Simulation summary

PET-OMAD-S (machine-learned potential) run on Sn2GeTe3 in P-3m1, -1.2% uniaxial strain along [1-100] finished: energy relative to the unstrained cell = 0.537 meV/atom, uniaxial stress, positive in tension = -0.495 GPa
PBEsol run on FeCo4 in C2/m, +3% uniaxial strain along [100] (remark: doubtful) finished: energy relative to the unstrained cell = 9.357 meV/atom
PW91 run on Ti2NbN3 in Immm finished: volume = 10 Å³/atom
GLLB-SC run on ScTaO₄ in #119, +3% strain along [100], no Poisson relaxation finished: hole mass (harmonic mean over directions) = 2.406 m_e
PBE run on ZrWN2 in P-6m2, +3% uniaxial strain along [0001] finished: density of states within about 0.2 eV of the Fermi level = 0.142 states/eV per atom, energy relative to the unstrained cell = 11.44 meV/atom, uniaxial stress, positive in tension = 11.51 GPa
PBE run on TiSnO₄ in #119 finished: formation energy = -2.3 eV/atom
r²SCAN run on GeO2 in P41212 finished: calculated band gap = 3.9 eV; vs experimental value: GeO2 (rutile, P42/mnm): band gap = 4.68 eV (10 K, optical absorption)
PBE+U run on BaScMnO4 in Pnma finished: volume = 18 Å³/atom
PBE run on Hf₂S₂TeSe in #156, biaxial ε∥ = +2.4%, (0001) plane finished: density of states within about 0.4 eV of the Fermi level = 0.119 states/eV per atom
SevenNet-0 (machine-learned potential) run on W₂MoCrN₄ in #164 finished: bulk modulus = 385 GPa
PBE run on MoVS₄ in #187 finished: density of states within about 0.2 eV of the Fermi level = 0.284 states/eV per atom, spin polarisation near the Fermi level = -38.71 %, largest spin moment on one atom = 0.635 μB
optB88-vdW run on HfAlC₂ in #166, biaxial ε∥ = +2%, (0001) plane finished: density of states within about 0.2 eV of the Fermi level = 0.517 states/eV per atom, mean Fermi velocity = 4.545 10⁵ m/s
PBE run on AuScSe₂ in #141 finished: density of states within about 0.2 eV of the Fermi level = 0.261 states/eV per atom
PET-MAD-S 1.6 (machine-learned potential) run on SrSc₂SnO₆ in #155, at p = 12 GPa finished: volume = 12 Å³/atom
revPBE run on YNbPdZn in Pm (remark: doubtful: it includes the strain energy of another functional's geometry) finished: formation energy = -0.2 eV/atom
r²SCAN run on CoCuIn in #156 finished: density of states within about 0.2 eV of the Fermi level = 0.528 states/eV per atom, mean Fermi velocity = 4.892 10⁵ m/s, spin polarisation near the Fermi level = -53.87 %, largest spin moment on one atom = 1.825 μB
mBJ run on Pb₂ZrTiO₆ in #44 finished: calculated band gap = 3.0 eV
LDA run on TaW₂MoS₈ in #187, biaxial ε∥ = -1%, (0001) plane finished: density of states within about 0.4 eV of the Fermi level = 0.176 states/eV per atom
PBEsol run on Ba2ZrPbO6 in P4/mmm, +2% uniaxial strain along [001] finished: volume = 15 Å³/atom
HSE06@PBE run on InGaAl₂O₆ in #146, at p = 2.5 GPa finished: calculated band gap = 5.0 eV
PBE run on tetragonal YOCl finished: static dielectric constant = 20
PBE run on cubic Rb₂Te finished: volume = 53 Å³/atom
PBEsol run on Ti₃Pb₂S₂ in #166 finished: density of states within about 0.2 eV of the Fermi level = 0.794 states/eV per atom
PBEsol+SOC run on tetragonal MoSi₂, +1.6% strain along [110], no Poisson relaxation finished: density of states within about 0.2 eV of the Fermi level = 0.088 states/eV per atom